Relaxed structures from a DFT study of interstitial Pt in Nb2O5 (C2/c)

They can include metastable forms and reference structures, such as a clean host or a free molecule. Learned potentials proposed many of the starting structures, and made any amorphous part.

A periodic cell (Nb20O50Pt, charge +3, net moment 1 μB), relaxed in HSE06 with forces of up to 0.11 eV/Å left:
71
Lattice="6.3972 -7.3394 0.0298 -7.8231 -2.4465 5.3619 -4.9713 -7.3394 -5.4214" pbc="T T T"
Nb -3.512 -11.02 -4.089
O -5.317 -6.78 -4.05
Nb -0.757 -13.513 -4.049
Nb -3.513 -6.302 -3.939
O -1.745 -15.02 -3.388
O -1.73 -10.107 -3.415
O 2.109 -11.866 -2.884
O -4.213 -9.511 -2.853
O -0.748 -12.475 -2.601
O -7.141 -10.066 -2.605
O -0.773 -7.57 -2.595
O -3.22 -11.893 -2.06
O 3.166 -9.443 -1.964
O -3.262 -6.963 -2.045
Nb -4.076 -13.449 -1.438
Nb -1.421 -10.973 -1.352
Nb -7.812 -8.584 -1.413
Nb -4.241 -8.556 -1.355
O -6.037 -7.92 -1.375
Nb -1.416 -6.033 -1.364
O 0.378 -10.314 -1.318
Nb 2.144 -6.089 -1.281
O 0.371 -5.412 -1.329
O -6.031 -12.825 -1.23
Nb 2.162 -10.903 -1.239
O -8.838 -11.895 -0.756
O -2.474 -14.36 -0.727
O -2.452 -9.457 -0.71
O 3.952 -7.007 -0.663
O -2.446 -4.541 -0.697
O -4.955 -10.056 -0.154
O -4.931 -5.176 -0.207
O 1.471 -2.713 -0.152
O -4.996 -14.931 -0.087
O 1.461 -7.617 -0.13
O -7.908 -14.429 0.06
O -1.47 -11.981 0.106
O -7.866 -9.541 0.088
O -1.452 -7.06 0.095
O -1.438 -2.175 0.156
O -10.372 -10.143 0.629
O -3.951 -2.799 0.648
Pt -6.007 -13.417 0.706
O -3.899 -12.519 0.693
O -3.947 -7.674 0.655
O 2.444 -5.234 0.688
Nb -8.588 -11.019 1.31
O -0.346 -9.241 1.329
Nb -2.114 -8.544 1.303
O -6.755 -6.803 1.285
Nb -8.543 -6.153 1.341
Nb -4.977 -6.16 1.276
Nb -2.106 -3.713 1.324
O -6.754 -11.69 1.413
Nb -4.859 -10.88 1.405
Nb 1.44 -8.614 1.355
O -0.341 -4.352 1.374
O -3.157 -10.093 2.009
O -9.585 -7.666 1.984
O -3.148 -5.237 2
O 0.728 -7.055 2.514
O -5.656 -4.639 2.497
O -5.684 -9.493 2.553
O -2.129 -7.57 2.782
O -8.552 -5.155 2.805
O -4.675 -2.115 3.342
O -4.657 -7.005 3.355
Nb -2.989 -6.072 3.921
O -1.063 -10.329 4.034
Nb -5.682 -3.645 3.964
Nb -2.844 -10.974 4.065

A periodic cell (Nb20O50Pt, charge +3, net moment 1 μB), relaxed in DD-RSH-CAM with forces of up to 0.14 eV/Å left:
71
Lattice="6.3972 -7.3394 0.0298 -7.8231 -2.4465 5.3619 -4.9713 -7.3394 -5.4214" pbc="T T T"
Nb -0.754 -13.504 -4.057
Nb -3.508 -11.015 -4.079
O -5.313 -6.747 -4.045
Nb -3.506 -6.301 -3.933
O -1.744 -15.004 -3.383
O -1.729 -10.097 -3.409
O 2.122 -11.861 -2.872
O -4.198 -9.52 -2.83
O -0.762 -12.465 -2.622
O -7.159 -10.054 -2.632
O -0.782 -7.564 -2.621
O -3.223 -11.908 -2.065
O -3.264 -6.971 -2.054
O 3.165 -9.447 -1.965
Nb -4.073 -13.456 -1.43
Nb -1.426 -10.979 -1.361
Nb -7.818 -8.592 -1.424
O -6.04 -7.959 -1.375
Nb -1.42 -6.039 -1.376
O 0.375 -10.354 -1.317
Nb -4.239 -8.562 -1.347
Nb 2.147 -6.095 -1.268
O 0.371 -5.451 -1.33
O -6.035 -12.863 -1.215
Nb 2.165 -10.909 -1.239
O -8.838 -11.911 -0.752
O -2.481 -14.371 -0.724
O -2.452 -9.467 -0.706
O 3.956 -7.015 -0.656
O -2.447 -4.551 -0.697
O -4.915 -5.162 -0.181
O -4.984 -14.919 -0.057
O -4.94 -10.041 -0.131
O 1.479 -7.605 -0.108
O 1.485 -2.705 -0.128
O -7.909 -14.434 0.046
O -1.493 -11.991 0.083
O -7.881 -9.556 0.062
O -1.47 -7.068 0.067
O -1.452 -2.184 0.134
O -10.37 -10.134 0.627
O -3.95 -7.659 0.648
O -3.954 -2.786 0.638
Pt -6.004 -13.418 0.719
O -3.914 -12.508 0.696
O 2.445 -5.223 0.681
Nb -8.583 -11.02 1.301
O -0.344 -9.198 1.325
Nb -2.117 -8.536 1.291
O -6.757 -6.761 1.286
Nb -4.973 -6.151 1.284
Nb -8.549 -6.145 1.333
Nb -2.112 -3.708 1.314
O -6.748 -11.676 1.4
Nb -4.853 -10.866 1.417
Nb 1.448 -8.607 1.362
O -0.342 -4.313 1.369
O -3.156 -10.081 2.011
O -9.583 -7.659 1.99
O -3.145 -5.227 2.007
O 0.739 -7.062 2.536
O -5.641 -4.649 2.523
O -5.669 -9.502 2.576
O -2.145 -7.558 2.756
O -8.57 -5.148 2.783
O -4.677 -2.125 3.334
O -4.654 -7.015 3.355
Nb -2.995 -6.083 3.918
O -1.062 -10.37 4.033
Nb -5.677 -3.653 3.975
Nb -2.851 -10.98 4.06

A periodic cell (Nb20O50Pt, charge +5, atomic moments summing to 0.9 μB), relaxed in r2SCAN with forces of up to 0.33 eV/Å left:
71
Lattice="6.3972 -7.3394 0.0298 -7.8231 -2.4465 5.3619 -4.9713 -7.3394 -5.4214" pbc="T T T"
Nb -0.722 -13.574 -4.107
Nb -3.568 -11.122 -4.055
O -5.332 -6.897 -4.111
Nb -3.544 -6.179 -4.08
O -1.715 -15.09 -3.423
O -1.696 -10.178 -3.423
O 2.156 -11.966 -2.878
O -4.223 -9.54 -2.89
O -6.984 -10.153 -2.52
O -0.731 -7.689 -2.451
O -0.625 -12.555 -2.448
O -3.166 -11.856 -2.035
O 3.188 -9.415 -2.009
O -3.251 -6.988 -2.015
Nb -1.455 -10.708 -1.527
Nb -7.909 -8.82 -1.505
O -6.085 -7.742 -1.468
Nb -4.192 -13.409 -1.39
Nb 2.205 -10.935 -1.38
Nb -4.268 -8.539 -1.38
O 0.315 -5.349 -1.398
O -5.953 -12.667 -1.316
O 0.36 -10.271 -1.291
Nb -1.454 -6.159 -1.312
Nb 2.041 -6.142 -1.282
O -2.197 -14.269 -0.765
O -8.832 -11.864 -0.735
O -2.447 -9.355 -0.659
Pt -6.772 -6.053 -0.691
O -2.518 -4.573 -0.668
O 3.946 -6.946 -0.644
O -5.058 -5.29 -0.277
O -4.768 -14.946 -0.2
O -4.969 -10.038 -0.215
O 1.386 -7.666 -0.211
O 1.409 -2.778 -0.185
O -1.368 -11.931 0.115
O -7.787 -9.463 0.204
O -1.443 -2.15 0.192
O -7.789 -14.372 0.258
O -1.433 -7.052 0.265
O -3.859 -12.57 0.704
O -10.333 -10.169 0.659
O -3.978 -7.685 0.687
O 2.451 -5.285 0.715
O -3.976 -2.855 0.686
O -6.739 -6.742 1.195
Nb -2.094 -3.685 1.229
O -6.742 -11.774 1.317
Nb -8.508 -10.981 1.287
Nb -4.989 -10.998 1.339
Nb 1.393 -8.648 1.346
O -0.364 -4.504 1.305
O -0.383 -9.345 1.382
Nb -2.134 -8.578 1.427
Nb -8.696 -6.14 1.478
Nb -4.775 -6.225 1.65
O -3.15 -10.147 2.033
O -9.557 -7.729 2.033
O -3.149 -5.239 2.014
O -5.716 -4.573 2.441
O -5.679 -9.49 2.487
O 0.761 -7.076 2.519
O -2.172 -7.584 2.957
O -8.484 -5.181 2.976
O -4.698 -6.971 3.436
O -4.681 -2.111 3.377
Nb -2.828 -10.892 4.039
O -1.06 -10.195 4.086
Nb -5.74 -3.746 4.067
Nb -2.746 -6.049 4.16

A periodic cell (Nb20O50Pt, charge +3, atomic moments summing to 0.9 μB), relaxed in r2SCAN with forces of up to 0.11 eV/Å left:
71
Lattice="6.3972 -7.3394 0.0298 -7.8231 -2.4465 5.3619 -4.9713 -7.3394 -5.4214" pbc="T T T"
Nb -0.729 -13.564 -4.153
Nb -3.569 -11.099 -4.079
O -5.352 -6.916 -4.103
Nb -3.572 -6.162 -4.083
O -1.752 -15.039 -3.414
O -1.718 -10.181 -3.398
O 2.141 -11.976 -2.856
O -4.217 -9.544 -2.901
O -0.651 -12.573 -2.479
O -7.072 -10.11 -2.536
O -0.731 -7.64 -2.487
O -3.198 -11.887 -2.038
O 3.181 -9.403 -2
O -3.242 -6.983 -1.998
Nb -1.449 -10.813 -1.466
O -6.035 -7.842 -1.511
Nb -4.264 -13.412 -1.413
Nb 2.184 -10.936 -1.359
Nb -7.923 -8.685 -1.446
Nb -4.209 -8.558 -1.383
O 0.332 -5.332 -1.397
O -6.037 -12.662 -1.336
O 0.36 -10.26 -1.348
Nb -1.45 -6.108 -1.313
Nb 2.085 -6.068 -1.342
O -2.516 -14.372 -0.71
O -8.857 -11.86 -0.727
O -2.422 -9.39 -0.683
O 3.942 -6.953 -0.67
Pt -6.778 -6.149 -0.744
O -2.438 -4.519 -0.698
O -4.968 -14.944 -0.204
O -4.964 -10.065 -0.233
O 1.402 -7.627 -0.23
O -4.87 -5.159 -0.173
O 1.408 -2.749 -0.181
O -1.376 -11.961 0.124
O -7.831 -14.366 0.233
O -7.801 -9.486 0.176
O -1.443 -7.052 0.238
O -1.419 -2.142 0.205
O -3.928 -12.577 0.698
O -10.343 -10.145 0.654
O -3.96 -7.723 0.699
O 2.44 -5.272 0.691
O -3.94 -2.802 0.674
O -6.774 -6.829 1.184
O -6.763 -11.76 1.32
Nb -8.544 -11.017 1.309
Nb -5 -10.998 1.332
Nb 1.4 -8.604 1.315
O -0.368 -4.481 1.324
Nb -2.128 -3.703 1.298
O -0.367 -9.343 1.352
Nb -2.133 -8.593 1.423
Nb -4.848 -6.173 1.444
Nb -8.708 -6.138 1.407
O -3.156 -10.15 2.005
O -9.583 -7.718 1.999
O -3.154 -5.252 2.019
O -5.691 -9.475 2.458
O 0.689 -7.065 2.487
O -5.736 -4.64 2.493
O -2.14 -7.609 2.948
O -8.514 -5.187 2.92
O -4.672 -2.117 3.349
O -4.667 -6.967 3.383
Nb -5.726 -3.684 4.036
Nb -2.847 -10.947 4.05
O -1.077 -10.214 4.054
Nb -2.828 -6.058 4.109
